Simulation summary

TaGeSi in P4mm by DFT-LDA => atomic volume 15 Å³/atom
triclinic LiAgAu2Br8 in P-1, #2 by SevenNet-0+D3(BJ) (machine-learned potential) => heat of formation -0.6 eV per atom
Pb3S2Se in P3m1 by DFT-LDA => direction-averaged hole mass mh (harmonic mean) 0.599 m₀
cubic Si7C in P-43m, #215 by revPBE (remark: doubtful) => N(E) within ~0.2 eV of EF 0.043 states/eV per atom
BaFe2V2O9 in Cmc21 by r2SCAN meta-GGA => total magnetic moment per atom 0.0 μB per atom
trigonal InGa2P3 in P3m1, #156 by GFN1-xTB (tight binding) (remark: without LO-TO splitting) => highest Γ-point phonon frequency 356 cm-1
tetragonal CdSnO2 in P4/nmm, #129, external pressure of 1.5 GPa by r²SCAN+D3(BJ) => calculated band gap 1.0 eV
trigonal Ga4TeSeS2 in P3m1, #156, (0001) in-plane biaxial strain of +0.5% by DFT-LDA (remark: doubtful: the gap is so narrow that the bands may be crossed or inverted) => calculated band gap 0.1 eV
GeSi3 in Pmm2 by DFT (PBEsol) (remark: doubtful) => conduction-band effective mass 0.33 m₀
rhombohedral rubidium hexafluoroarsenate(V) in R-3, #148 by DFT (PBEsol) (remark: doubtful) => direction-averaged hole mass mh (harmonic mean) 7.809 m₀
rhombohedral Ga5P4As in R3m, #160 by DFT (PBEsol) => heat of formation -0.4 eV per atom
tetragonal rhenium(IV) oxide in P4_2/mnm, #136 by MS2 (remark: doubtful: it includes the strain energy of another functional's geometry) => heat of formation -1.3 eV per atom [experiment: ReO2 (phase not stated): formation enthalpy -103.4 kcal/mol (298 K)]
Sc2AuGaGe2 in Pmm2 by MACE-MPA-0 (machine-learned potential) (remark: without LO-TO splitting) => highest Γ-point phonon frequency 227 cm-1
orthorhombic Hg2CdSeTe2 in Imm2, #44 by PET-OMat-S (machine-learned potential) => Voigt–Reuss–Hill shear modulus 14.12 GPa, aggregate Young's modulus Y (VRH) 37.52 GPa
cubic tantalum(IV) carbide by DFT (PBE) => atomic volume 11 Å³/atom [experiment: volume 11.04 Å³/atom (diffraction)]
rhombohedral MgCdZn4S6 in R3m, #160, (11-20) in-plane biaxial strain of -0.5% by MACE-MPA-0 (machine-learned potential) => atomic volume 22 Å³/atom
Zn4Se3Te in P3m1 by SevenNet-0+D3(BJ) (machine-learned potential) => Voigt–Reuss–Hill shear modulus 18.76 GPa, aggregate Young's modulus Y (VRH) 50.98 GPa, C11 86.81 GPa, C12 52.70 GPa, C13 40.29 GPa, C33 100.4 GPa
orthorhombic ZnGeCS in Pmm2, #25 by WC (remark: doubtful: the gap is so narrow that the bands may be inverted) => direction-averaged hole mass mh (harmonic mean) 0.569 m₀
SrPbZrTiO6 in Pmm2, +1.5% uniaxial strain along [001] by DFT (PBE) => a-axis length 5.661 Å, b lattice parameter 5.685 Å, c-axis length 4.352 Å, D_calc 6.282 g/cm3, average nearest-neighbour interatomic distance 2.063 Å, distance from zirconium to the closest atom in its first coordination shell 2.003 Å
GeBi2SeTe3, sheet by DFT (PBEsol) (remark: doubtful) => E_vac − E_CBM 4.3 eV
CdGeAs2 in Amm2, -1% biaxial strain in the (001) plane by r2SCAN meta-GGA => calculated band gap 0.0 eV [experiment: unstrained CdGeAs2 (chalcopyrite, I-42d): band gap 0.53 eV (298 K)]
gamma-MoC in P-6m2 by r2SCAN meta-GGA => C13 164.3 GPa, C33 899.7 GPa, C44 265.2 GPa, isotropic Poisson ratio (VRH) 0.216, longitudinal sound speed in the polycrystalline material 9.018 km/s, transverse acoustic velocity vT in polycrystalline form 5.429 km/s [experiment: MoC (hexagonal): Poisson's ratio 0.204]
trigonal Cr2MoN3 in P-3m1, #164 by SevenNet-0 (machine-learned potential) => C44 68.96 GPa, isotropic Poisson ratio (VRH) 0.449, longitudinal sound speed in the polycrystalline material 6.973 km/s, transverse acoustic velocity vT in polycrystalline form 2.125 km/s, Debye temperature derived from elastic moduli 345.0 K
tetragonal In3GaAs2P2 in P-4m2, #115 by MACE-MPA-0+D3(BJ) (machine-learned potential) => atomic volume 26 Å³/atom